| crystal | space group | system | observed | functional | remark | result |
|---|---|---|---|---|---|---|
| h-boron nitride | No. 194 | uniaxially strained by -2.4% along [11-20] | BN (hexagonal (layered), P63/mmc): smallest direct gap 6.42 eV (film, 300 K, photocurrent excitation spectroscopy) | B3LYP | - | theoretical direct band gap 5.279 eV |
| scandium(III) telluride | - | sheet | - | GGA-PBE | - | EA 4.72 eV |
| hexagonal ZrMoN2 | No. 187 | biaxially strained by +1% in the (0001) plane, cell otherwise fixed | - | GGA-PBE | - | N(E) within ~0.2 eV of EF 0.447 states/eV per atom; ⟨vF⟩ 4.357 10⁵ m/s; energy difference ΔE with respect to the unstrained lattice 4.570 meV atom⁻¹; mean in-plane normal stress in the tension-positive convention 5.290 GPa |
| tetragonal InBSb2 | No. 115 | - | - | GGA-PBE | - | lowest q = 0 optical phonon frequency ν_opt (minus sign if imaginary) 52.36 cm⁻¹ |
| molybdenum disulfide | - | sheet | - | HSE06 hybrid DFT | - | valence band maximum below the vacuum level 6.34 eV |
| MoSi2C3 | P3m1 | - | - | r2SCAN meta-GGA | - | N(E) within ~0.4 eV of EF 0.320 states/eV per atom |
| trigonal Sn2Pb3Si3 | No. 156 | - | - | SevenNet-l3i5 (machine-learned potential) | - | c44 9.38 GPa; νH 0.367; longitudinal sound speed in the polycrystalline material 3.099 km/s; polycrystalline transverse sound velocity 1.419 km/s; elastic-constant Debye temperature TD 148.6 K |
| trigonal Pt4SSe4Te3 | No. 156 | biaxially strained by +1.5% in the (0001) plane, cell otherwise fixed | - | PBE+D3(BJ) | doubtful: the average over energy may be far from the value at the Fermi level itself, and can even change the other way | N(E) within ~0.4 eV of EF 0.326 states/eV per atom |
| trigonal In3GaSe2S2 | No. 156 | - | - | PET-MAD-S 1.6+D3(BJ) (machine-learned potential) | - | average volume per atom 26.5 A^3/atom |
| rhombohedral InAl4P2As3 | No. 160 | - | - | GFN1-xTB (tight binding) | - | average volume per atom 22.4 A^3/atom |
| rhombohedral Na2HCl | No. 166 | - | - | SevenNet-l3i5 (machine-learned potential) | - | GH 12.14 GPa; E_Hill 30.91 GPa; c11 45.37 GPa; c12 20.30 GPa; c13 12.78 GPa; c33 29.10 GPa |
| Pb3LaTa3O12 | R3m | - | - | GGA-PBEsol | - | average electron effective mass 0.69 m₀ |
| orthorhombic Pd2Cu | No. 63 | pressurized to 8 GPa | - | GGA-PBE | - | theoretical bandgap 0.00 eV |
| cubic barium titanate | No. 221 | uniaxially strained by +1.5% along [111] | - | DFT-LDA | - | energy difference ΔE with respect to the unstrained lattice 2.887 meV atom⁻¹; σ (uniaxial, tension positive) 4.960 GPa |
| orthorhombic Hf2TiCN2 | No. 44 | - | - | GGA-PBEsol | - | N(E) within ~0.2 eV of EF 0.314 states/eV per atom |
| trigonal Pt4Au3Ag2Sn3 | No. 164 | pressurized to 3 GPa | - | GGA-PBEsol | - | theoretical bandgap 0.00 eV |
| orthorhombic Fe2CoNi | No. 63 | - | - | DFT-LDA | doubtful: it includes the strain energy of another functional's geometry | enthalpy of formation 0.05 eV per atom |
| TiNiGeSi | Pm | -0.8% biaxial strain in the (001) plane | - | MACE-MPA-0 (machine-learned potential) | - | energy difference ΔE with respect to the unstrained lattice 0.877 meV atom⁻¹; mean in-plane normal stress in the tension-positive convention -1.231 GPa |
| YTaBr7Cl | P1 | -2.4% biaxial strain in the (100) plane | - | optB88-vdW | doubtful | orientationally averaged effective hole mass (harmonic average) 2.197 m₀ |
| tetragonal Mn3FeNi12 | No. 123 | +1.5% equibiaxial strain in (001) | - | DFT-LDA | - | out-of-plane strain ε⊥ for the (001) orientation -1.798 % |
| CoPdGe2 | Pmn21 | -1.5% uniaxial strain along [100] | - | PW91 | - | theoretical bandgap 0.00 eV |
| monoclinic SnGeSb2Te5 | No. 8 | - | - | HSE06 hybrid DFT | - | theoretical bandgap 0.00 eV |
| tetragonal HgBa2CoO4 | No. 123 | - | - | GGA-PBEsol | - | N(E) within ~0.2 eV of EF 0.362 states/eV per atom; degree of spin polarisation around EF -52.09 %; highest spin moment of any atom 1.591 μ_B |
| tetragonal IrRh | No. 123 | - | - | PET-OMAD-S (machine-learned potential) | without LO-TO splitting | top zone-centre optical mode 204 cm⁻¹ |